First-principles data

1T-S<sub>2</sub>V, under 4.5 GPa pressure
functional: PBEsol+DMFT
maximum dynamically screened moment of a d shell in the paramagnetic state: 0.334 Bohr magnetons
maximum instantaneous local moment of a d shell: 1.813 Bohr magnetons
quasiparticle mass enhancement factor m*/m<sub>b</sub>: 1.323

indium aluminum arsenide In<sub>5</sub>AlAs<sub>6</sub> [Pm]
functional: mBJ
calculated smallest valence-to-conduction band gap at the same k-point: 0.838 eV

wurtzite-stannite Cu<sub>2</sub>GeS<sub>4</sub>Zn, uniaxial [010] strain of -1.6%
functional: DFT-r2SCAN
direction-averaged hole mass m<sub>h</sub> (harmonic mean): 0.516 m₀
elastic strain energy: 1.541 meV/atom
uniaxial tensile stress (negative in compression): -1.598 GPa

C10H24N2NiO6 [C2], at 2 GPa
functional: rVV10
calculated energy band gap: 1.73 eV

iron cobalt silicide Fe<sub>3</sub>CoSi<sub>4</sub> [R3], (0001)-plane biaxial strain: +2.4%
functional: OFR2
near-Fermi-level density of states (DOS, window half-width ≈ 0.2 eV): 0.569 states/eV per atom
spin polarisation of the electronic states near the Fermi level: -51.93 %
maximum local spin moment: 0.995 Bohr magnetons

As<sub>2</sub>Ga<sub>3</sub>P [P-3m1], in the unit cell of In<sub>3</sub>PAs<sub>2</sub>
functional: PBEsol+D3
near-Fermi-level density of states (DOS, window half-width ≈ 0.2 eV): 0.599 states/eV per atom

strontium scandium sulfide SrSc<sub>2</sub>S<sub>4</sub> [I422], in the unit cell of SrAl<sub>2</sub>S<sub>4</sub>
functional: DFT-HSE06
average nearest-neighbor distance: 2.506 angstrom
average distance from the Sc site to its 4 nearest neighbors: 2.403 angstrom

Ag2HgSnSe4 [Pmn21], +3% uniaxial strain along [010]
functional: DFT-HSE06
calculated energy band gap: 0.45 eV

YScO3 [Pnma], -3% uniaxial strain along [001]
functional: GW (G₀W₀@r²SCAN)
remark: doubtful: the step to a band edge, which was taken from another method's bands, may not hold here
calculated energy band gap: 6.86 eV
expt.: YScO3 (phase not stated): band gap 5.8 eV (film, co-sputtered on Ge)

intermetallic UPtCu<sub>4</sub> [F-43m]
functional: DFT-PBEsol
average volume per atom: 13.9 Å3/atom

intermetallic Ru<sub>3</sub>RhCo<sub>6</sub> [P3m1]
functional: DFT-r2SCAN
near-Fermi-level density of states (DOS, window half-width ≈ 0.2 eV): 0.918 states/eV per atom
spin polarisation of the electronic states near the Fermi level: -23.16 %
maximum local spin moment: 1.938 Bohr magnetons

FePd3Ag [Cmcm]
functional: DFT-PBEsol
average volume per atom: 14.5 Å3/atom

intermetallic WIrNi<sub>2</sub> [I4/mmm]
functional: DFT (LDA)
calculated energy band gap: 0.00 eV

Mg3La3Pt2Pd [P-62m], -0.5% biaxial strain in the (0001) plane
functional: DFT-r2SCAN
near-Fermi-level density of states (DOS, window half-width ≈ 0.2 eV): 0.721 states/eV per atom
elastic strain energy: 0.254 meV/atom
average in-plane stress (tensile positive): -0.386 GPa

intermetallic YRu<sub>2</sub>Cd<sub>3</sub> [P6/mmm], under 5 GPa pressure
functional: SG4
calculated energy band gap: 0.00 eV

intermetallic NiPt<sub>5</sub> [P4/mmm]
functional: MACE-MPA-0 (machine-learned potential)
average volume per atom: 15.0 Å3/atom

cadmium mercury vanadium oxide CdHgV<sub>2</sub>O<sub>6</sub> [P1], P1 ordering, 50% unlike pairs
functional: DFT-r2SCAN
calculated energy band gap: 1.92 eV

C10H6N2O4 [P-1], at 1.5 GPa
functional: r²SCAN+D4
average volume per atom: 9.1 Å3/atom
expt.: C10H6N2O4 (P-1) at ambient pressure: volume 10.78 Å³/atom (diffraction)

TiZr5N5 [C2/m]
functional: PET-OMAD-S (machine-learned potential)
remark: without LO-TO splitting
highest Γ-point phonon frequency: 564 1/cm

intermetallic VZnGa [P6<sub>3</sub>/mmc], under 6 GPa pressure
functional: PBEsol+D3(BJ)-ATM
near-Fermi-level density of states (DOS, window half-width ≈ 0.2 eV): 0.604 states/eV per atom
spin polarisation of the electronic states near the Fermi level: 39.70 %
maximum local spin moment: 0.873 Bohr magnetons
magnetocrystalline anisotropy energy (positive for an easy axis): -0.067 meV/atom
uniaxial magnetocrystalline anisotropy constant K<sub>u</sub> (positive for easy axis): -0.830 MJ/m³
orbital magnetic moment of the most magnetic element: -0.013 Bohr magnetons

intermetallic MnNi<sub>6</sub>Ga [P4/mmm], uniaxial [001] strain of -1.6%
functional: WC
net magnetic moment μ: 0.64 μB per atom

Hf2VS2Se4 [P-3m1]
functional: r²SCAN+D3(BJ)
average volume per atom: 22.7 Å3/atom

zirconium niobium carbide ZrNb<sub>2</sub>C<sub>2</sub> [Immm]
functional: r²SCAN+SOC
near-Fermi-level density of states (DOS, window half-width ≈ 0.2 eV): 0.297 states/eV per atom

InGaSe3 [R3m]
functional: r²SCAN+D3(BJ)
average volume per atom: 23.5 Å3/atom

intermetallic Sc<sub>2</sub>IrCu [Fm-3m]
functional: r²SCAN+SOC
formation energy per atom: -0.75 eV/atom

InSbTe2 [P4/mmm]
functional: GAM
remark: doubtful: the k-mesh, or the interpolation on it, may be too coarse
polycrystalline shear modulus in the Voigt-Reuss-Hill approximation: 14.06 GPa
polycrystalline Young's modulus (Hill): 36.70 GPa
elastic stiffness coefficient c<sub>11</sub>: 45.60 GPa
elastic stiffness coefficient c<sub>13</sub>: 21.53 GPa
elastic stiffness coefficient c<sub>33</sub>: 52.41 GPa

NaMg2InSe4 [I-42m]
functional: PET-MAD-S 1.6+D3(BJ) (machine-learned potential)
average volume per atom: 27.8 Å3/atom

S<sub>3</sub>Se<sub>5</sub>Sn<sub>2</sub>W<sub>2</sub> [P3m1]
functional: DFT (LDA)
near-Fermi-level density of states (DOS, window half-width ≈ 0.4 eV): 0.327 states/eV per atom

scandium tin phosphide Sc<sub>3</sub>SnP<sub>2</sub> [P6<sub>3</sub>/mmc]
functional: DFT-PBEsol
elastic stiffness coefficient c<sub>33</sub>: 156.4 GPa
elastic stiffness coefficient c<sub>44</sub>: 69.32 GPa
Voigt-Reuss-Hill Poisson ratio ν<sub>VRH</sub>: 0.236
polycrystalline longitudinal sound velocity: 6.090 km s⁻¹
v<sub>t</sub> (polycrystal): 3.579 km s⁻¹
θ<sub>D</sub> from elastic constants: 434.4 K

intermetallic Ni<sub>2</sub>PdCuIn<sub>2</sub> [P3m1]
functional: MACE-MPA-0 (machine-learned potential)
lowest zone-center optical phonon frequency (negative if imaginary): 79.15 1/cm

intermetallic TaCo<sub>4</sub> [I4/m]
functional: MACE-MPA-0 (machine-learned potential)
remark: doubtful: it relaxed to a cell whose proportions differ from the given one's by over 8%
elastic stiffness coefficient c<sub>44</sub>: 127.1 GPa
Voigt-Reuss-Hill Poisson ratio ν<sub>VRH</sub>: 0.312
polycrystalline longitudinal sound velocity: 5.396 km s⁻¹
v<sub>t</sub> (polycrystal): 2.822 km s⁻¹
θ<sub>D</sub> from elastic constants: 410.0 K

lanthanum bismuth telluride La<sub>4</sub>Bi<sub>3</sub>Te [P2/c], (100)-plane biaxial strain: +1%
functional: MACE-MPA-0 (machine-learned potential)
elastic strain energy: 1.624 meV/atom
average in-plane stress (tensile positive): 0.710 GPa